First-principles data

When CaCu5-type ThNi5 is calculated with DFT-PBEsol, the volume is 13 Å³ per atom. As measured, it has a volume of 14.02 Å³/atom (diffraction).

When W2Te [P-3m1] is calculated with PET-OMat-S (machine-learned potential), the volume is 19 Å³ per atom.

We ran HSE06+D3(BJ) on hexagonal Gd2O3 [P-3m1] (-1.5% uniaxial strain along [1-100]) and found that its net moment is 2.8 μB per atom.

When HAsTe3 [R-3] is calculated with PBE+D3, the volume is 24 Å³ per atom.